Relaxed structures from a DFT study of Mn on Bi's site in Bi2Se3 (R-3m)

They can include metastable forms and reference structures, such as a clean host or a free molecule. Learned potentials proposed many of the starting structures, and made any amorphous part.

A periodic cell (Bi19MnSe30, charge +4), relaxed in r2SCAN+rVV10 with forces of up to 0.20 eV/Å left:
50
Lattice="-10.3616 3.5894 0 -4.1447 -4.7858 -9.76 -6.217 -5.9823 9.76" pbc="T T T"
Se -14.526 -1.235 -9.697
Bi -12.401 -2.411 -7.759
Bi -8.251 -2.449 -7.807
Se -10.322 -3.733 -6.254
Se -14.532 -3.567 -6.267
Se -6.202 -3.61 -6.241
Se -12.374 0.034 -6.243
Se -16.604 -4.796 -3.535
Se -12.434 -4.798 -3.468
Se -8.222 -4.826 -3.467
Se -14.49 -1.24 -3.469
Se -6.19 -1.197 -3.504
Se -10.296 -1.269 -3.43
Bi -18.645 -5.976 -1.969
Bi -14.489 -6.007 -1.967
Bi -10.341 -6.029 -1.938
Bi -6.205 -6.037 -1.916
Bi -12.447 -2.4 -1.901
Bi -8.283 -2.408 -1.947
Bi -4.113 -2.399 -1.934
Bi -10.39 1.204 -1.894
Se -12.444 -7.184 0.001
Se -8.306 -7.205 0.016
Se -10.306 -3.643 0.042
Se -4.156 -0.002 -0.015
Se -16.58 -7.149 0.05
Se -12.56 -0.066 0.091
Se -8.217 -0.047 0.093
Se -5.9 -3.844 0.29
Se -14.498 -3.207 0.321
Bi -16.564 -4.87 1.865
Bi -8.371 -4.745 1.915
Bi -6.257 -1.276 1.944
Mn -14.749 -1.221 1.86
Bi -10.484 -1.159 1.925
Bi -2.012 -1.181 1.871
Bi -10.353 -8.352 2
Bi -12.51 -4.751 1.956
Se -4.106 -2.927 3.129
Se -5.912 -5.802 3.173
Se -12.839 -2.188 3.197
Se -14.535 -5.993 3.494
Se -10.342 -5.9 3.533
Se -8.324 -2.389 3.478
Se -6.213 -3.645 6.231
Se -8.268 -7.226 6.287
Se -14.547 -3.621 6.264
Se -10.371 -3.532 6.26
Bi -12.442 -4.809 7.813
Bi -8.299 -4.765 7.856

A periodic cell (Bi19MnSe30, charge +4, atomic moments summing to 2.4 μB), relaxed in r2SCAN+rVV10:
50
Lattice="-10.3616 3.5894 0 -4.1447 -4.7858 -9.76 -6.217 -5.9823 9.76" pbc="T T T"
Se -4.163 -4.777 -9.716
Bi -8.295 -2.421 -7.773
Bi -12.423 -2.415 -7.744
Se -14.523 -3.607 -6.252
Se -6.239 -3.642 -6.258
Se -10.355 -3.639 -6.224
Se -12.424 0.047 -6.239
Se -16.589 -4.803 -3.483
Se -12.453 -4.813 -3.493
Se -8.292 -4.823 -3.497
Se -14.496 -1.193 -3.498
Se -10.32 -1.219 -3.464
Se -6.209 -1.178 -3.487
Bi -14.522 -5.998 -1.955
Bi -6.217 -5.975 -1.959
Bi -12.44 -2.406 -1.953
Bi -8.305 -2.388 -1.978
Bi -18.647 -5.958 -1.898
Bi -10.364 -5.996 -1.925
Bi -4.134 -2.369 -1.949
Bi -10.338 1.25 -1.934
Se -12.457 -7.159 0.027
Se -8.315 -7.183 0.004
Se -10.355 -3.603 0.005
Se -8.281 -0.01 0.046
Se -4.142 0.008 0.023
Se -16.571 -7.131 0.061
Se -12.644 -0.147 0.135
Se -5.996 -3.733 0.15
Se -14.505 -3.357 0.161
Mn -14.503 -1.195 1.598
Bi -16.565 -4.76 1.939
Bi -8.272 -4.75 1.946
Bi -12.472 -4.749 1.944
Bi -2.069 -1.262 1.929
Bi -10.415 -1.208 1.934
Bi -10.367 -8.353 1.995
Bi -6.231 -1.262 1.955
Se -5.875 -5.741 3.178
Se -4.144 -2.814 3.184
Se -12.789 -2.181 3.204
Se -14.529 -5.954 3.5
Se -10.362 -5.918 3.516
Se -8.321 -2.386 3.507
Se -8.26 -7.16 6.282
Se -14.533 -3.62 6.31
Se -6.201 -3.612 6.297
Se -10.395 -3.547 6.299
Bi -12.449 -4.809 7.88
Bi -8.286 -4.759 7.875

A periodic cell (Bi19MnSe30, charge +2), relaxed in r2SCAN+rVV10 with forces of up to 0.13 eV/Å left:
50
Lattice="-10.3616 3.5894 0 -4.1447 -4.7858 -9.76 -6.217 -5.9823 9.76" pbc="T T T"
Se -4.171 -4.796 -9.713
Bi -12.397 -2.374 -7.76
Bi -8.28 -2.42 -7.775
Se -14.514 -3.565 -6.251
Se -10.337 -3.646 -6.231
Se -6.228 -3.628 -6.229
Se -12.394 0.055 -6.224
Se -16.598 -4.793 -3.485
Se -8.266 -4.803 -3.453
Se -6.194 -1.195 -3.458
Se -12.453 -4.78 -3.433
Se -14.491 -1.214 -3.447
Se -10.314 -1.241 -3.421
Bi -18.652 -5.96 -1.917
Bi -14.513 -5.983 -1.914
Bi -10.356 -6.005 -1.9
Bi -6.217 -5.996 -1.892
Bi -12.458 -2.404 -1.862
Bi -8.293 -2.398 -1.924
Bi -4.14 -2.405 -1.89
Bi -10.35 1.221 -1.91
Se -16.582 -7.156 0.048
Se -12.439 -7.152 0.028
Se -8.308 -7.205 0.026
Se -10.318 -3.606 0.042
Se -4.164 0.02 0.012
Se -8.294 -0.005 0.056
Se -5.92 -3.773 0.244
Se -14.497 -3.273 0.232
Se -12.705 -0.141 0.223
Mn -14.528 -1.192 1.798
Bi -16.538 -4.777 1.925
Bi -12.49 -4.758 1.941
Bi -8.278 -4.744 1.925
Bi -6.235 -1.257 1.941
Bi -2.058 -1.234 1.929
Bi -10.42 -1.147 1.925
Bi -10.363 -8.367 2.008
Se -5.848 -5.754 3.14
Se -4.151 -2.815 3.141
Se -12.792 -2.166 3.157
Se -14.503 -5.959 3.528
Se -10.338 -5.912 3.513
Se -8.351 -2.373 3.488
Se -8.28 -7.199 6.308
Se -14.57 -3.617 6.273
Se -6.218 -3.608 6.272
Se -10.386 -3.531 6.297
Bi -12.439 -4.784 7.852
Bi -8.285 -4.774 7.862

A periodic cell (Bi19MnSe30, charge +2, atomic moments summing to 2.4 μB), relaxed in r2SCAN+rVV10:
50
Lattice="-10.3616 3.5894 0 -4.1447 -4.7858 -9.76 -6.217 -5.9823 9.76" pbc="T T T"
Se -4.163 -4.782 -9.735
Bi -12.42 -2.397 -7.774
Bi -8.291 -2.413 -7.788
Se -14.513 -3.585 -6.269
Se -6.237 -3.619 -6.255
Se -10.344 -3.625 -6.25
Se -12.426 0.04 -6.245
Se -16.591 -4.798 -3.479
Se -12.444 -4.8 -3.465
Se -8.278 -4.82 -3.473
Se -14.492 -1.21 -3.485
Se -6.22 -1.18 -3.476
Se -10.322 -1.229 -3.449
Bi -8.304 -2.39 -1.956
Bi -18.654 -5.971 -1.907
Bi -14.522 -6.006 -1.947
Bi -10.362 -6.003 -1.903
Bi -6.213 -5.989 -1.942
Bi -12.442 -2.409 -1.924
Bi -4.14 -2.38 -1.948
Bi -10.343 1.237 -1.918
Se -12.445 -7.157 0.017
Se -8.303 -7.197 0.005
Se -16.571 -7.145 0.036
Se -10.34 -3.598 0.013
Se -8.304 -0.009 0.03
Se -4.159 0.004 0.001
Se -12.652 -0.121 0.144
Se -5.995 -3.726 0.158
Se -14.497 -3.356 0.168
Mn -14.511 -1.192 1.625
Bi -16.562 -4.765 1.94
Bi -12.465 -4.751 1.943
Bi -8.261 -4.754 1.939
Bi -6.224 -1.25 1.932
Bi -10.414 -1.191 1.934
Bi -2.077 -1.243 1.925
Bi -10.371 -8.357 1.996
Se -5.875 -5.771 3.19
Se -4.152 -2.783 3.183
Se -12.785 -2.192 3.205
Se -14.512 -5.964 3.497
Se -10.348 -5.929 3.512
Se -8.321 -2.387 3.485
Se -8.267 -7.167 6.285
Se -14.56 -3.629 6.298
Se -10.403 -3.55 6.295
Se -6.212 -3.604 6.299
Bi -12.456 -4.8 7.874
Bi -8.285 -4.767 7.86

A periodic cell (Bi19MnSe30, atomic moments summing to 3.9 μB), relaxed in r2SCAN+rVV10 with forces of up to 0.13 eV/Å left:
50
Lattice="-10.3616 3.5894 0 -4.1447 -4.7858 -9.76 -6.217 -5.9823 9.76" pbc="T T T"
Bi -12.435 -2.385 -7.813
Bi -8.289 -2.401 -7.812
Se -14.521 -3.584 -6.271
Se -10.358 -3.587 -6.275
Se -6.225 -3.586 -6.265
Se -12.404 0.042 -6.286
Se -16.605 -4.805 -3.473
Se -12.453 -4.799 -3.468
Se -8.291 -4.797 -3.458
Se -14.489 -1.217 -3.483
Se -6.219 -1.201 -3.451
Se -10.314 -1.23 -3.422
Bi -18.685 -5.973 -1.899
Bi -14.535 -5.968 -1.911
Bi -10.372 -5.99 -1.914
Bi -6.213 -6.003 -1.932
Bi -12.449 -2.421 -1.914
Bi -8.282 -2.408 -1.894
Bi -4.142 -2.396 -1.937
Bi -10.345 1.214 -1.899
Se -16.59 -7.164 0.014
Se -12.44 -7.178 0
Se -8.292 -7.188 -0.006
Se -10.333 -3.599 0.016
Se -14.499 -3.521 0.021
Se -8.319 -0.003 0.018
Se -4.165 -0.003 -0.006
Se -0.018 0.007 0
Se -6.05 -3.685 0.109
Se -12.658 -0.127 0.169
Mn -14.491 -1.156 1.686
Bi -12.45 -4.754 1.921
Bi -8.232 -4.767 1.927
Bi -16.523 -4.743 1.905
Bi -10.411 -1.204 1.947
Bi -10.361 -8.364 1.96
Bi -6.185 -1.243 1.962
Bi -2.122 -1.24 1.973
Se -5.872 -5.789 3.209
Se -12.713 -2.255 3.243
Se -4.155 -2.561 3.333
Se -14.496 -5.965 3.476
Se -10.341 -5.946 3.48
Se -8.306 -2.399 3.488
Se -8.273 -7.182 6.288
Se -14.574 -3.629 6.309
Se -10.416 -3.581 6.29
Se -6.238 -3.597 6.29
Bi -8.31 -4.768 7.839
Bi -12.448 -4.794 7.876

A periodic cell (Bi19MnSe30, charge -2), relaxed in r2SCAN+rVV10 with forces of up to 0.17 eV/Å left:
50
Lattice="-10.3616 3.5894 0 -4.1447 -4.7858 -9.76 -6.217 -5.9823 9.76" pbc="T T T"
Bi -12.417 -2.402 -7.792
Bi -8.289 -2.389 -7.8
Se -14.527 -3.593 -6.278
Se -10.342 -3.607 -6.256
Se -6.248 -3.612 -6.256
Se -12.403 0.038 -6.254
Se -16.573 -4.817 -3.436
Se -12.463 -4.797 -3.423
Se -8.313 -4.803 -3.433
Se -14.522 -1.21 -3.444
Se -10.301 -1.21 -3.402
Se -6.236 -1.21 -3.425
Bi -18.681 -5.981 -1.884
Bi -14.528 -5.977 -1.9
Bi -10.371 -5.98 -1.888
Bi -6.198 -5.977 -1.876
Bi -12.435 -2.397 -1.851
Bi -8.27 -2.391 -1.88
Bi -4.134 -2.399 -1.9
Bi -10.364 1.206 -1.874
Se -10.357 -10.752 0.023
Se -16.586 -7.183 0.025
Se -12.429 -7.206 0.027
Se -8.315 -7.197 0.01
Se -10.371 -3.585 -0.008
Se -8.286 0.011 -0.008
Se -4.167 0.002 0.004
Se -5.996 -3.717 0.144
Se -14.489 -3.329 0.156
Se -12.661 -0.125 0.176
Mn -14.503 -1.18 1.699
Bi -2.124 -1.273 1.945
Bi -10.365 -8.354 1.996
Bi -8.193 -4.8 1.991
Bi -16.533 -4.693 1.964
Bi -12.438 -4.698 1.965
Bi -6.176 -1.295 1.958
Bi -10.446 -1.234 1.951
Se -5.809 -5.746 3.165
Se -4.14 -2.792 3.176
Se -12.811 -2.158 3.162
Se -14.493 -5.939 3.492
Se -10.336 -5.939 3.532
Se -8.299 -2.42 3.501
Se -8.248 -7.181 6.306
Se -14.574 -3.617 6.316
Se -6.213 -3.597 6.3
Se -10.381 -3.534 6.321
Bi -12.481 -4.778 7.903
Bi -8.292 -4.754 7.87

A periodic cell (Bi19MnSe30, charge -2, atomic moments summing to 4 μB), relaxed in r2SCAN+rVV10:
50
Lattice="-10.3616 3.5894 0 -4.1447 -4.7858 -9.76 -6.217 -5.9823 9.76" pbc="T T T"
Se -4.162 -4.782 -9.745
Bi -12.433 -2.397 -7.821
Bi -8.287 -2.389 -7.83
Se -14.526 -3.597 -6.291
Se -10.353 -3.598 -6.287
Se -6.229 -3.597 -6.292
Se -12.41 0.03 -6.29
Se -16.601 -4.812 -3.459
Se -12.455 -4.808 -3.459
Se -8.288 -4.795 -3.463
Se -14.498 -1.208 -3.474
Se -6.209 -1.196 -3.456
Se -10.311 -1.214 -3.431
Bi -18.683 -5.995 -1.899
Bi -10.371 -5.985 -1.92
Bi -6.215 -5.992 -1.922
Bi -14.533 -5.949 -1.875
Bi -12.426 -2.399 -1.909
Bi -8.254 -2.407 -1.886
Bi -4.133 -2.392 -1.924
Bi -10.386 1.182 -1.861
Se -16.593 -7.181 0.006
Se -12.433 -7.184 -0.002
Se -8.298 -7.184 -0.004
Se -10.347 -3.588 -0.016
Se -14.496 -3.504 0.014
Se -8.298 0 0.005
Se -4.164 0 0.003
Se -6.077 -3.667 0.068
Se -12.561 -0.078 0.061
Mn -14.516 -1.14 1.797
Bi -10.361 -8.36 1.948
Bi -8.225 -4.79 1.935
Bi -16.545 -4.712 1.929
Bi -12.441 -4.718 1.915
Bi -6.196 -1.254 1.938
Bi -2.117 -1.254 1.933
Bi -10.424 -1.225 1.927
Se -6.036 -5.868 3.304
Se -4.16 -2.563 3.332
Se -12.623 -2.286 3.287
Se -14.488 -5.951 3.465
Se -10.348 -5.945 3.475
Se -8.308 -2.402 3.48
Se -8.268 -7.19 6.29
Se -14.563 -3.619 6.312
Se -10.393 -3.568 6.301
Se -6.233 -3.603 6.292
Bi -8.316 -4.774 7.836
Bi -12.457 -4.769 7.86

A periodic cell (Bi19MnSe30, charge -1, atomic moments summing to 4.6 μB), relaxed in r2SCAN+rVV10:
50
Lattice="-10.3616 3.5894 0 -4.1447 -4.7858 -9.76 -6.217 -5.9823 9.76" pbc="T T T"
Bi -12.433 -2.394 -7.817
Bi -8.293 -2.392 -7.818
Se -14.519 -3.592 -6.276
Se -10.351 -3.589 -6.27
Se -6.234 -3.593 -6.275
Se -12.425 0.022 -6.27
Se -16.591 -4.801 -3.478
Se -12.454 -4.801 -3.47
Se -8.294 -4.794 -3.473
Se -14.511 -1.208 -3.488
Se -6.222 -1.203 -3.468
Se -10.335 -1.218 -3.446
Bi -18.676 -5.99 -1.912
Bi -14.527 -5.951 -1.894
Bi -10.368 -5.988 -1.921
Bi -6.213 -5.991 -1.924
Bi -12.43 -2.396 -1.909
Bi -8.26 -2.407 -1.888
Bi -4.138 -2.392 -1.934
Bi -10.382 1.18 -1.883
Se -10.364 -10.761 0.004
Se -16.592 -7.184 0
Se -12.437 -7.186 -0.004
Se -8.302 -7.187 -0.001
Se -10.361 -3.588 -0.01
Se -14.508 -3.491 0.04
Se -8.292 0.003 0.001
Se -4.152 0.006 -0.002
Se -6.099 -3.65 0.065
Se -12.556 -0.07 0.065
Mn -14.506 -1.177 1.793
Bi -8.223 -4.796 1.946
Bi -16.553 -4.718 1.944
Bi -12.442 -4.725 1.939
Bi -6.186 -1.254 1.942
Bi -2.116 -1.254 1.935
Bi -10.418 -1.221 1.936
Bi -10.367 -8.364 1.957
Se -6.043 -5.883 3.318
Se -4.143 -2.562 3.33
Se -12.602 -2.295 3.31
Se -14.498 -5.954 3.486
Se -10.35 -5.954 3.492
Se -8.291 -2.402 3.488
Se -8.273 -7.189 6.277
Se -14.554 -3.609 6.292
Se -10.388 -3.563 6.285
Se -6.224 -3.596 6.272
Bi -12.46 -4.77 7.849
Bi -8.309 -4.769 7.827

A periodic cell (Bi19MnSe30, charge +1, atomic moments summing to 3.1 μB), relaxed in r2SCAN+rVV10:
50
Lattice="-10.3616 3.5894 0 -4.1447 -4.7858 -9.76 -6.217 -5.9823 9.76" pbc="T T T"
Se -4.176 -4.788 -9.724
Bi -12.408 -2.388 -7.766
Bi -8.281 -2.414 -7.784
Se -14.512 -3.576 -6.256
Se -10.342 -3.619 -6.248
Se -6.228 -3.614 -6.244
Se -12.401 0.038 -6.233
Se -16.606 -4.799 -3.457
Se -14.499 -1.214 -3.463
Se -12.458 -4.792 -3.437
Se -8.288 -4.813 -3.444
Se -10.316 -1.227 -3.427
Se -6.215 -1.182 -3.444
Bi -18.665 -5.962 -1.885
Bi -14.529 -5.994 -1.918
Bi -10.369 -5.995 -1.877
Bi -6.225 -5.993 -1.919
Bi -12.445 -2.406 -1.902
Bi -8.302 -2.391 -1.918
Bi -4.135 -2.382 -1.932
Bi -10.347 1.232 -1.894
Se -16.587 -7.154 0.047
Se -12.442 -7.158 0.036
Se -8.297 -7.197 0.023
Se -10.33 -3.585 0.034
Se -8.301 -0.015 0.05
Se -4.16 -0.002 0.013
Se -5.988 -3.711 0.158
Se -14.49 -3.344 0.175
Se -12.641 -0.106 0.159
Mn -14.507 -1.192 1.636
Bi -6.211 -1.254 1.942
Bi -2.073 -1.242 1.943
Bi -10.358 -8.362 2.009
Bi -16.54 -4.756 1.956
Bi -12.454 -4.756 1.952
Bi -8.249 -4.77 1.951
Bi -10.407 -1.187 1.952
Se -5.861 -5.774 3.214
Se -4.147 -2.788 3.202
Se -12.78 -2.194 3.213
Se -14.491 -5.968 3.505
Se -10.338 -5.934 3.522
Se -8.315 -2.391 3.491
Se -8.254 -7.161 6.298
Se -14.561 -3.624 6.324
Se -6.229 -3.591 6.323
Se -10.414 -3.535 6.314
Bi -12.455 -4.79 7.902
Bi -8.289 -4.764 7.875

A periodic cell (Bi19MnSe30, atomic moments summing to 3.9 μB), relaxed in r2SCAN+rVV10 with forces of up to 0.17 eV/Å left:
50
Lattice="-10.3616 3.5894 0 -4.1447 -4.7858 -9.76 -6.217 -5.9823 9.76" pbc="T T T"
Bi -12.448 -2.365 -7.8
Bi -8.307 -2.387 -7.806
Se -14.533 -3.567 -6.258
Se -6.242 -3.568 -6.251
Se -12.415 0.065 -6.265
Se -10.37 -3.566 -6.249
Se -16.619 -4.792 -3.486
Se -12.465 -4.788 -3.479
Se -8.303 -4.775 -3.463
Se -14.5 -1.201 -3.485
Se -6.243 -1.194 -3.454
Se -10.315 -1.214 -3.424
Bi -18.699 -5.959 -1.9
Bi -10.386 -5.977 -1.918
Bi -6.225 -5.999 -1.934
Bi -14.547 -5.95 -1.91
Bi -12.461 -2.415 -1.91
Bi -8.306 -2.389 -1.898
Bi -4.15 -2.383 -1.931
Bi -10.352 1.231 -1.881
Se -10.388 -10.742 0.008
Se -16.604 -7.153 0.012
Se -12.456 -7.157 0.009
Se -8.308 -7.17 0
Se -10.351 -3.586 0.023
Se -14.51 -3.547 -0.01
Se -8.338 0.012 0.039
Se -4.181 0.01 0.004
Se -6.002 -3.702 0.165
Se -12.674 -0.112 0.164
Mn -14.516 -1.097 1.718
Bi -8.247 -4.756 1.949
Bi -16.544 -4.727 1.908
Bi -12.477 -4.734 1.912
Bi -10.431 -1.181 1.945
Bi -10.376 -8.343 1.972
Bi -6.199 -1.22 1.987
Bi -2.133 -1.216 1.977
Se -5.875 -5.78 3.22
Se -12.794 -2.204 3.222
Se -4.157 -2.521 3.368
Se -14.512 -5.952 3.484
Se -10.364 -5.931 3.498
Se -8.329 -2.382 3.509
Se -8.28 -7.177 6.287
Se -14.589 -3.609 6.302
Se -10.435 -3.587 6.27
Se -6.255 -3.586 6.282
Bi -8.335 -4.757 7.835
Bi -12.457 -4.774 7.867

A periodic cell (Bi37MnSe57, charge -1, atomic moments summing to 4.6 μB), relaxed in r2SCAN+rVV10:
95
Lattice="-4.1447 9.5717 -9.76 -14.5063 3.5894 0 -4.1447 11.9646 9.76" pbc="T T T"
Se -4.147 9.572 -9.748
Bi -16.581 11.963 -7.819
Bi -12.43 11.979 -7.816
Bi -8.294 11.979 -7.822
Se -4.146 7.172 -6.266
Se -14.505 10.773 -6.262
Se -10.362 10.77 -6.266
Se -6.222 10.774 -6.267
Se -16.581 14.361 -6.265
Se -12.424 14.374 -6.262
Se -8.286 14.38 -6.261
Se -10.359 5.979 -3.483
Se -6.208 5.985 -3.472
Se -16.581 9.574 -3.474
Se -12.43 9.57 -3.485
Se -8.281 9.575 -3.473
Se -4.139 9.571 -3.485
Se -10.325 13.141 -3.457
Se -14.503 13.165 -3.472
Se -6.211 13.156 -3.473
Se -16.576 16.743 -3.469
Se -12.454 16.73 -3.458
Se -8.293 16.753 -3.486
Bi -12.435 4.782 -1.93
Bi -8.282 4.787 -1.922
Bi -4.139 4.824 -1.888
Bi -14.503 8.368 -1.928
Bi -10.356 8.378 -1.924
Bi -6.202 8.384 -1.91
Bi -8.253 11.949 -1.89
Bi -16.57 11.969 -1.914
Bi -12.418 11.959 -1.912
Bi -18.646 15.547 -1.91
Bi -14.524 15.536 -1.895
Bi -10.359 15.542 -1.909
Bi -6.227 15.557 -1.926
Bi -16.576 19.148 -1.925
Bi -12.442 19.131 -1.923
Bi -8.299 19.142 -1.931
Se -10.361 3.586 0.006
Se -6.217 3.584 -0.001
Se -2.071 3.584 0
Se -12.434 7.176 0.003
Se -8.291 7.175 -0.003
Se -14.498 10.758 -0.004
Se -10.361 10.766 -0.001
Se -12.425 14.353 0.007
Se -8.293 14.355 0.007
Se -18.652 17.95 0.003
Se -14.506 17.949 0.007
Se -10.363 17.942 0.018
Se -20.727 21.534 0.011
Se -16.579 21.536 0.011
Se -12.437 21.536 0.016
Se -4.142 7.289 0.056
Se -6.112 10.704 0.064
Se -16.676 14.296 0.062
Mn -4.148 9.577 1.82
Bi -14.513 5.999 1.942
Bi -6.191 6.049 1.949
Bi -16.599 9.636 1.946
Bi -14.577 13.139 1.945
Bi -10.365 13.14 1.945
Bi -6.178 13.098 1.948
Bi -16.629 16.688 1.946
Bi -12.454 16.731 1.938
Bi -8.284 16.725 1.944
Bi -18.654 20.328 1.95
Bi -14.525 20.322 1.943
Bi -10.368 20.333 1.939
Bi -10.353 5.987 1.95
Bi -12.426 9.568 1.952
Bi -8.217 9.556 1.954
Se -6.068 8.457 3.345
Se -16.734 12.051 3.337
Se -18.654 15.377 3.344
Se -14.511 8.392 3.497
Se -10.343 8.372 3.497
Se -8.276 11.95 3.504
Se -12.447 11.957 3.495
Se -14.526 15.534 3.499
Se -10.368 15.542 3.496
Se -6.209 15.531 3.496
Se -16.593 19.122 3.497
Se -12.441 19.134 3.496
Se -14.514 10.768 6.275
Se -10.359 10.766 6.278
Se -6.219 10.76 6.276
Se -16.581 14.351 6.275
Se -12.433 14.353 6.279
Se -8.29 14.388 6.302
Se -18.651 17.932 6.272
Bi -14.509 13.159 7.832
Bi -10.357 13.171 7.846
Bi -6.222 13.164 7.839

A periodic cell (Bi37MnSe57, charge +1, atomic moments summing to 3.1 μB), relaxed in r2SCAN+rVV10:
95
Lattice="-4.1447 9.5717 -9.76 -14.5063 3.5894 0 -4.1447 11.9646 9.76" pbc="T T T"
Se -4.151 9.58 -9.747
Bi -16.576 11.96 -7.811
Bi -12.432 11.973 -7.806
Bi -8.291 11.958 -7.806
Se -4.139 7.171 -6.259
Se -14.505 10.761 -6.263
Se -10.364 10.757 -6.258
Se -6.215 10.762 -6.256
Se -16.57 14.36 -6.258
Se -12.405 14.383 -6.251
Se -8.283 14.366 -6.269
Se -10.358 5.978 -3.481
Se -6.205 5.981 -3.478
Se -16.575 9.565 -3.485
Se -12.422 9.564 -3.477
Se -8.277 9.571 -3.479
Se -4.132 9.568 -3.499
Se -14.478 13.157 -3.479
Se -6.215 13.153 -3.48
Se -16.561 16.746 -3.489
Se -12.44 16.73 -3.457
Se -8.31 16.75 -3.476
Se -10.303 13.131 -3.447
Bi -16.558 11.956 -1.955
Bi -18.641 15.562 -1.953
Bi -12.427 4.777 -1.924
Bi -8.294 4.787 -1.915
Bi -4.138 4.778 -1.933
Bi -14.49 8.36 -1.929
Bi -10.355 8.361 -1.914
Bi -6.212 8.37 -1.947
Bi -12.423 11.935 -1.892
Bi -8.285 11.961 -1.932
Bi -14.482 15.561 -1.945
Bi -10.337 15.557 -1.878
Bi -6.217 15.566 -1.919
Bi -8.287 19.148 -1.926
Bi -16.588 19.159 -1.93
Bi -12.434 19.168 -1.902
Se -10.353 3.59 0.013
Se -6.206 3.612 0.021
Se -2.071 3.605 0.017
Se -12.429 7.176 0.009
Se -8.276 7.184 0.006
Se -14.491 10.752 -0.007
Se -10.336 10.761 0.023
Se -12.453 14.346 0.019
Se -8.286 14.334 0.026
Se -18.654 17.945 -0.012
Se -14.531 17.931 0.004
Se -10.363 17.933 0.016
Se -20.732 21.531 0.007
Se -16.578 21.541 0.003
Se -12.445 21.526 0.02
Se -4.132 7.424 0.146
Se -5.995 10.642 0.149
Se -16.772 14.236 0.132
Mn -4.143 9.567 1.623
Bi -6.188 6.01 1.923
Bi -16.604 9.595 1.926
Bi -8.25 9.575 1.932
Bi -6.203 13.113 1.925
Bi -14.548 13.166 1.922
Bi -16.595 16.707 1.914
Bi -18.657 20.318 1.947
Bi -14.508 5.99 1.955
Bi -10.349 5.985 1.953
Bi -12.432 9.569 1.961
Bi -10.384 13.153 1.967
Bi -12.436 16.747 1.952
Bi -8.282 16.735 1.955
Bi -14.524 20.321 1.955
Bi -10.361 20.334 1.951
Se -5.882 8.565 3.2
Se -16.915 12.154 3.193
Se -18.65 15.159 3.192
Se -14.52 8.402 3.504
Se -10.326 8.377 3.509
Se -12.477 11.961 3.509
Se -8.282 11.965 3.495
Se -14.525 15.543 3.485
Se -6.199 15.517 3.5
Se -10.368 15.554 3.509
Se -16.604 19.102 3.499
Se -12.439 19.14 3.504
Se -14.534 10.783 6.264
Se -10.357 10.787 6.288
Se -6.229 10.775 6.284
Se -16.59 14.352 6.269
Se -12.436 14.361 6.285
Se -8.287 14.413 6.308
Se -18.652 17.912 6.272
Bi -14.517 13.171 7.834
Bi -10.38 13.17 7.86
Bi -6.2 13.159 7.861

A periodic cell (Bi37MnSe57, atomic moments summing to 3.9 μB), relaxed in r2SCAN+rVV10:
95
Lattice="-4.1447 9.5717 -9.76 -14.5063 3.5894 0 -4.1447 11.9646 9.76" pbc="T T T"
Bi -16.589 11.967 -7.842
Bi -12.441 11.974 -7.842
Bi -8.299 11.959 -7.845
Se -4.143 7.176 -6.296
Se -14.507 10.773 -6.298
Se -10.363 10.768 -6.302
Se -6.22 10.764 -6.302
Se -16.582 14.359 -6.295
Se -12.401 14.377 -6.319
Se -8.288 14.363 -6.311
Se -10.366 5.985 -3.467
Se -6.22 5.977 -3.477
Se -16.571 9.57 -3.48
Se -12.431 9.576 -3.458
Se -8.278 9.573 -3.453
Se -4.139 9.577 -3.474
Se -6.22 13.154 -3.45
Se -16.579 16.739 -3.452
Se -12.472 16.714 -3.466
Se -8.31 16.741 -3.453
Se -10.311 13.132 -3.427
Se -14.491 13.158 -3.446
Bi -12.435 4.784 -1.925
Bi -8.29 4.786 -1.925
Bi -4.137 4.814 -1.915
Bi -14.498 8.359 -1.927
Bi -10.352 8.374 -1.915
Bi -6.192 8.355 -1.929
Bi -16.577 11.943 -1.934
Bi -12.433 11.944 -1.883
Bi -8.289 11.961 -1.911
Bi -18.647 15.56 -1.92
Bi -14.509 15.55 -1.903
Bi -10.344 15.552 -1.869
Bi -6.22 15.563 -1.901
Bi -16.585 19.149 -1.905
Bi -12.448 19.14 -1.907
Bi -8.298 19.151 -1.925
Se -0.007 0.004 0.001
Se -10.362 3.59 -0.005
Se -6.212 3.599 -0.008
Se -2.077 3.591 -0.011
Se -12.434 7.177 -0.006
Se -8.285 7.179 -0.008
Se -4.144 7.21 -0.019
Se -14.501 10.759 -0.013
Se -10.342 10.756 0.016
Se -12.447 14.346 0.023
Se -8.308 14.35 0.011
Se -18.666 17.946 0.002
Se -10.377 17.934 0.007
Se -14.517 17.954 0
Se -20.736 21.531 0.002
Se -16.586 21.535 0.001
Se -12.442 21.526 -0.004
Se -16.775 14.243 0.134
Se -6.004 10.628 0.159
Mn -4.149 9.627 1.686
Bi -14.518 5.993 1.92
Bi -10.361 5.982 1.928
Bi -6.179 6.016 1.88
Bi -16.634 9.602 1.872
Bi -12.447 9.563 1.938
Bi -8.244 9.572 1.925
Bi -10.383 13.141 1.949
Bi -14.575 13.158 1.916
Bi -12.468 16.739 1.934
Bi -8.298 16.733 1.931
Bi -18.666 20.336 1.926
Bi -14.534 20.323 1.925
Bi -10.369 20.328 1.922
Bi -6.175 13.115 1.966
Bi -16.648 16.72 1.966
Se -5.91 8.534 3.219
Se -16.903 12.123 3.187
Se -18.656 15.386 3.333
Se -14.543 8.401 3.447
Se -10.346 8.37 3.463
Se -8.287 11.949 3.479
Se -12.479 11.951 3.476
Se -14.538 15.537 3.475
Se -10.376 15.547 3.473
Se -6.216 15.544 3.474
Se -16.6 19.143 3.482
Se -12.443 19.141 3.467
Se -14.53 10.773 6.301
Se -10.375 10.763 6.301
Se -6.231 10.763 6.291
Se -16.595 14.353 6.29
Se -12.442 14.356 6.291
Se -8.298 14.358 6.293
Se -18.654 17.936 6.284
Bi -14.512 13.169 7.838
Bi -10.358 13.167 7.832
Bi -6.223 13.162 7.826
